* SiO$_2$ [Fddd]: BKS (force field) volume 13.8 A^3/atom; vs experiment: SiO2 (P3121): volume 12.58 Å³/atom (diffraction)
* NbW2MoSi8 [P2/m], +2.25% biaxial strain in the (010) plane: LDA volume 13.8 A^3/atom
* rutile VO2 [P42/mnm], +2% uniaxial strain along [001]: LDA volume 9.4 A^3/atom; vs experiment: unstrained VO2 (P42/mnm): volume 9.77 Å³/atom (diffraction)
* Ge$_5$Si$_9$ [R3m]: GFN1-xTB (tight binding) volume 22.8 A^3/atom
* AsAl$_2$BN$_4$ [Pm]: PBEsol volume 9.5 A^3/atom
* Ir$_3$CoHf$_4$Sb$_4$ [P$\bar{4}$3m]: LDA volume 19.4 A^3/atom
* Al$_3$Cu$_2$Pt [Fmm2], external pressure of 1.5 GPa: PET-OMat-S (machine-learned potential) volume 14.2 A^3/atom
* cubic NaTaO3 [Pm-3m]: MACE-MPA-0 (machine-learned potential) volume 12.6 A^3/atom; vs experiment: volume 12.15 Å³/atom (diffraction)
* SiGe$_3$ [R3m]: PET-OMAD-S (machine-learned potential) volume 22.0 A^3/atom
* Pb$_3$S$_2$Se [P$\bar{3}$m1]: PBEsol volume 26.6 A^3/atom
* Al$_2$Se$_3$ [R3], under biaxial strain of +2.25% in the (0001) plane: SevenNet-0 (machine-learned potential) volume 26.3 A^3/atom; vs experiment: unstrained Al2Se3 (Cc): volume 24.63 Å³/atom (diffraction)
* hcp Al [P63/mmc]: LDA volume 16.0 A^3/atom; vs experiment: Al (Fm-3m): volume 16.41 Å³/atom (diffraction)
* HgZnS2 [R3m], -0.8% biaxial strain in the (11-20) plane: Stillinger-Weber (force field) volume 22.1 A^3/atom
* CoFe$_7$ [P2/m], under biaxial strain of +0.8% in the (100) plane: MACE-MPA-0 (machine-learned potential) volume 12.0 A^3/atom
* BaCrSb2 [I4/mmm]: PET-OMat-S (machine-learned potential) volume 31.2 A^3/atom
* Pt2SSe3 [P21/m], -1.5% uniaxial strain along [001]: PBE+D3(BJ) volume 19.2 A^3/atom